Calculated properties

PbSn4S5 in I4 | GGA-PBEsol | volume: 24.1 Å³/atom
Sr4MoWO8 in #65 | TM | volume: 14.3 Å³/atom
Mg2AlGa3O8 in #166 | LDA | volume: 10.1 Å³/atom
Ti2MoMn3 in P4/mmm | GGA-PBEsol | volume: 12.7 Å³/atom
Pd4Te in #114 | GGA-PBEsol | volume: 16.7 Å³/atom
Cs4CrSe4 in #121 | GGA-PBEsol | volume: 39.1 Å³/atom
Ga8N2AsP3Sb2 in C2 | r²SCAN | volume: 19.5 Å³/atom
Ti3S in #63 | GGA-PBEsol | volume: 14.6 Å³/atom
Sc3In2Te6 in #12 | SevenNet-l3i5 (machine-learned potential) | volume: 34.0 Å³/atom
CoNi5Al9 in #146 | GGA-PBEsol | volume: 13.5 Å³/atom
UCoAs2 in #129 | GGA-PBEsol | volume: 16.9 Å³/atom [expt.: volume 17.95 Å³/atom (diffraction)]
NbW2Ge2Si4 in #107 | MACE-MPA-0 (machine-learned potential) | volume: 14.4 Å³/atom
La2InGe in #38 | GGA-PBEsol | volume: 28.7 Å³/atom
K2AgVCl6 in #164 | r²SCAN | volume: 27.5 Å³/atom
TiV2 in I4/mmm | r²SCAN | volume: 14.6 Å³/atom
YSc3GaN5 in #44 | SevenNet-l3i5 (machine-learned potential) | volume: 12.0 Å³/atom
CuO in #225 | SevenNet-l3i5 (machine-learned potential) | volume: 9.5 Å³/atom [expt.: CuO (C2/c): volume 10.11 Å³/atom (diffraction)]
NiSbO2 in #20 | GGA-PBEsol | volume: 13.3 Å³/atom
DyNi2P2 in #139 | MS0 | volume: 13.8 Å³/atom
V2RhC in R3m | MACE-MPA-0 (machine-learned potential) | volume: 11.9 Å³/atom
Sc5AgSe4S4 in #44 | GGA-PBEsol | volume: 22.8 Å³/atom
Hg2Al5In3Sb8Te2 in #6 | GGA-PBEsol | volume: 31.8 Å³/atom
TaWN2 in #36 | PET-MAD-S 1.6 (machine-learned potential) | volume: 10.4 Å³/atom
MgCdZn2Se4 in #8 | HSE | volume: 25.3 Å³/atom
CuGaSi2O6 in R3 | MACE-MPA-0 (machine-learned potential) | volume: 9.4 Å³/atom
V3Pd6Cu2Ag in #65 | BEEF-vdW | volume: 14.8 Å³/atom
Al2C in #194 | GGA-PBEsol | volume: 13.1 Å³/atom
InSbSnS in R3m | GGA-PBEsol | volume: 29.8 Å³/atom
CoCu6Al in R-3m | EAM (force field) | volume: 12.7 Å³/atom
YLu2AlN in P4/mmm | MACE-MPA-0 (machine-learned potential) | volume: 20.6 Å³/atom
MoWPt6Cu4 in #139 | SevenNet-0 (machine-learned potential) | volume: 14.5 Å³/atom
HgZn4STe4 in #44 | HSE | volume: 28.2 Å³/atom